According to DFT (PBEsol), Ti4VC5 (space group R-3m, rhombohedral) has a density of 5.213 g/cm³, a mean distance to the nearest neighbour of 2.120 Å, a lattice constant a of 3.009 Å, a lattice constant c of 36.86 Å and a mean distance from the Ti site to its 6 nearest neighbours of 2.138 Å. At the DFT (PBEsol) level, BaSr2O3 (space group P-3m1, trigonal) (under uniaxial strain of -3% in the [0001] direction) shows a lowest optical phonon at the zone centre (negative if imaginary) of 71.72 cm⁻¹. At the DFT (PBE) level, Co2PtPd2Ni3 (space group Pmm2, orthorhombic) (+4.5% [001]/[100] shear strain) shows a density of states within about 0.2 eV of the Fermi level of 1.409 states/eV per atom, a spin polarisation near the Fermi level of -77.02 % and a largest spin moment on one atom of 1.915 μB. At the GW (G₀W₀@PBE) level, ordered In0.25Ga0.75N (space group P3m1, trigonal) (+0.5% equibiaxial strain in (0001)) shows a computed band gap of 1.23 eV. Experimentally, In0.25Ga0.75N (alloy, wurtzite, P63mc) has a band gap of 2.71 eV (film, spectroscopic ellipsometry). According to DFT (PBEsol), Nd2FeScO6 (space group P4/mmm) (on the lattice of La2FeScO6) has a density of states within about 0.2 eV of the Fermi level of 1.690 states/eV per atom and a spin polarisation near the Fermi level of 57.47 %. At the Stillinger-Weber (force field) level, 4H-zinc sulfide (+1.6% equibiaxial strain in (0001)) shows a volume of 20.0 Å³ per atom. Measurements on unstrained ZnS (4-layer polytype, P63mc) find a volume of 19.81 Å³/atom (diffraction). At the SevenNet-0 (machine-learned potential) level, Li2MnV3O8 (space group R3m, rhombohedral) (remark: without LO-TO splitting) shows a highest zone-center phonon of 614 cm⁻¹. According to DFT (PBEsol), La5Sn3 (space group P6_3/mcm, hexagonal) has a lattice constant a of 9.433 Å, a lattice constant c of 6.811 Å, a density of 6.649 g/cm³, a mean distance to the nearest neighbour of 3.267 Å, a shortest distance from Sn to its first shell of neighbours of 3.232 Å and a longest distance from Sn to its first shell of neighbours of 3.977 Å. According to DFT (PBEsol), PtMoS4 (space group Imma, orthorhombic) has a density of 5.947 g/cm³, a mean distance to the nearest neighbour of 2.396 Å, a lattice constant a of 6.456 Å, a lattice constant b of 7.197 Å, a lattice constant c of 10.08 Å and a mean distance from the Pt site to its 6 nearest neighbours of 2.395 Å. At the PBE+D3(BJ) level, WNbS3Se (space group P3m1, trigonal) shows a formation energy of -0.95 eV per atom. At the PET-OMat-S+D3(BJ) (machine-learned potential) level, AlBAs2 (space group P3m1) shows a formation energy of 0.02 eV per atom. According to DFT (PBE), TiTa2Nb2N5 (space group C2/m, monoclinic) (-0.5% equibiaxial strain in (001)) has a density of states within about 0.2 eV of the Fermi level of 0.362 states/eV per atom, an energy relative to the unstrained cell of 1.085 meV/atom and a mean in-plane stress, positive in tension of -3.007 GPa. According to DFT (r2SCAN), a two-dimensional (2D) nanosheet of TiPt2S2Se4 (+1% uniaxial strain along the shortest lattice vector) (remark: doubtful: the k-points may have missed a band edge, or a crossing of bands) has an electron effective mass of 1.10 electron masses. According to DFT (PBE), AgF (space group Fm-3m) (on the lattice of NaF) has a mean Fermi velocity of 2.242 10⁵ m/s. At the SevenNet-0+D3(BJ) (machine-learned potential) level, Ga4Sb3Bi (space group P-4m2) shows an elastic constant C44 of 17.88 GPa, a Poisson's ratio (Hill average) of 0.354, a longitudinal speed of sound in a polycrystal of 3.339 km/s, a transverse speed of sound in a polycrystal of 1.587 km/s and an elastic Debye temperature of 172.0 K. According to PW91, ordered Ga0.4Al0.6As (space group I-4m2, tetragonal) (pressurized to 6 GPa) (remark: doubtful) has an electron effective mass of 0.34 electron masses.